Simulation summary

HSE06 gives CaAl3(BO3)4 (R32) a computed E_g^dir of 0.31 eV.

HSE06 predicts that Cm₂Ti₂O₅S₂ (I4/mmm, #139) has a computed E_g^dir of 1.89 eV and a computed fundamental gap including spin–orbit effects of 1.77 eV.

r2SCAN predicts that Tl(HF)₂(AsF₆) (C2/m, #12) has a computed E_g^dir of 5.91 eV and a computed fundamental gap including spin–orbit effects of 5.40 eV.

HSE06 predicts that Li2NdDyO2Se2 (P4mm) (remark: 4f levels left out) has a computed E_g^dir of 3.51 eV.

HSE06 predicts that SrZnO2 (Pnma) has a computed E_g^dir of 3.85 eV and a computed fundamental gap including spin–orbit effects of 3.85 eV. When SrZnO2 (Pnma) is measured, the band gap is 3.95 eV (nanostructure, optical absorption edge).

HSE06 predicts that K₃GaBi₂ (Ibam, #72) has a computed E_g^dir of 0.60 eV, a computed fundamental gap including spin–orbit effects of 0.08 eV and a computed lowest direct bandgap including spin-orbit interaction of 0.08 eV.

HSE06 predicts that C₁₆H₈I₂N₂O₂ (P2₁/c, #14) has a computed E_g^dir of 1.68 eV, a computed fundamental gap including spin–orbit effects of 1.53 eV and a computed lowest direct bandgap including spin-orbit interaction of 1.68 eV. Experiment gives C16H8I2N2O2 (P21/c) an optical gap of 1.68 eV (film, 20 nm, UV-vis absorption).

HSE06 gives Cs₃In₂F₉ (P3̄m1, #164) a computed E_g^dir of 6.18 eV and a computed fundamental gap including spin–orbit effects of 6.15 eV.

HSE06 predicts that C16H26N2O7 (P1) has a computed E_g^dir of 5.42 eV and a computed fundamental gap including spin–orbit effects of 5.39 eV.

HSE06 predicts that Y₃BeCrS₇ (P6₃, #173) has a computed E_g^dir of 2.13 eV.

r2SCAN predicts that RaCaGe (P4/nmm, #129) has a computed E_g^dir of 0.27 eV and a computed fundamental gap including spin–orbit effects of 0.19 eV.

HSE06 gives Sn₅(PO₄)₆ (R3̄, #148) a computed E_g^dir of 5.64 eV, a computed fundamental gap including spin–orbit effects of 5.31 eV and a computed lowest direct bandgap including spin-orbit interaction of 5.55 eV.

r²SCAN+rVV10 gives C₁₀H₂₂Cl₂CuN₂O₈S₂ (P1̄, #2) a computed E_g^dir of 2.53 eV.

HSE06 gives Yb₅O₄(SeO₃)₂Cl₃ (C2/m, #12) a computed E_g^dir of 3.94 eV.

r²SCAN+U predicts that BaV(PO4)2 (P-1) has a computed E_g^dir of 1.08 eV.

HSE06 gives SrP₂O₆ (C2/c, #15) a computed E_g^dir of 7.59 eV and a computed fundamental gap including spin–orbit effects of 7.59 eV. Measurements on SrP2O6 (amorphous) find an optical gap of 6.8 eV (VUV transmission edge).